First-principles data

* Cd2As2O7 in P-1: MACE-MPA-0 (machine-learned potential) volume 14.5 Å³/atom [measured: Cd2As2O7 (C2/m): volume = 13.55 Å³/atom (293 K, diffraction)]
* MnHfSb2 in P-3m1: PET-OMat-S (machine-learned potential) volume 22.3 Å³/atom
* CeNiAl4 in Cmcm: r2SCAN meta-GGA volume 17.4 Å³/atom [measured: volume = 18.17 Å³/atom (diffraction)]
* Cd2SeS in P3m1: r2SCAN meta-GGA volume 27.2 Å³/atom
* Ta2Co3Au2 in R-3m: MACE-MPA-0 (machine-learned potential) volume 15.2 Å³/atom
* Cs4Au2AsP in Amm2: HSE06 hybrid DFT volume 36.7 Å³/atom
* Hf3Zr6N in Cmc2_1: DFT (PBEsol) volume 20.4 Å³/atom
* MoP2 in P2_1: r2SCAN meta-GGA volume 14.8 Å³/atom
* Pd4Cu3Sn2 in C2/m: PET-MAD-S 1.6 (machine-learned potential) volume 15.0 Å³/atom
* Ta2Nb2Ir5 in Immm: MACE-MPA-0 (machine-learned potential) volume 15.9 Å³/atom
* Ag2C2N2TeS in Pmn2_1: DFT (PBEsol) volume 22.7 Å³/atom
* BaCuGe3 in Fmm2: r2SCAN meta-GGA volume 21.2 Å³/atom
* Fe2CoAl in F-43m: DFT (PBEsol) volume 11.1 Å³/atom
* Hf2Ni2Ga in P4/mbm: SevenNet-0 (machine-learned potential) volume 15.9 Å³/atom
* Cu8TiPt2 in Cm: DFT (PBEsol) volume 12.5 Å³/atom
* Hf2Zr4Pt3AuNi2Al6 in Cm: SevenNet-l3i5 (machine-learned potential) volume 17.5 Å³/atom
* SrSiSO2 in P4/mmm: SevenNet-l3i5 (machine-learned potential) volume 13.5 Å³/atom
* KNaLi2Ti2Cr2Se8 in C2/m: DFT (PBEsol) volume 20.2 Å³/atom
* Mg5S4Te in I4/m: HSE06 hybrid DFT volume 19.2 Å³/atom
* perovskite RbUO3: PBE0 volume 16.1 Å³/atom [measured: volume = 16.15 Å³/atom (diffraction)]
* Tl16AlGa in C2/m: r2SCAN meta-GGA volume 28.9 Å³/atom
* HfPo in P6_3/mmc: PET-MAD-S 1.6 (machine-learned potential) volume 25.3 Å³/atom [measured: volume = 23.95 Å³/atom (diffraction)]
* Mg3SSe2 in Immm: DFT (PBEsol) volume 19.3 Å³/atom
* Ca4Mg6Zn3In in P1: PET-MAD-S 1.6 (machine-learned potential) volume 25.0 Å³/atom
* Li4Ba4BiSb3 in I4mm: SevenNet-0 (machine-learned potential) volume 31.4 Å³/atom
* CdHgZn2TeSe3 in Pm: PET-MAD-S 1.6 (machine-learned potential) volume 27.3 Å³/atom
* Ba2Au6Tl5In in Pm: r2SCAN meta-GGA volume 26.1 Å³/atom
* TlCoBiCl6 in P312: r2SCAN meta-GGA volume 30.6 Å³/atom
* Sr4SnSiO8 in F222: r2SCAN meta-GGA volume 16.5 Å³/atom
* Ga3InSe2S2 in Cm: rev-vdW-DF2 volume 24.6 Å³/atom
* Hf3TiPt18In2 in I4mm: r2SCAN meta-GGA volume 15.9 Å³/atom
* Zr2AuAg in P4mm: PET-OMAD-S (machine-learned potential) volume 19.3 Å³/atom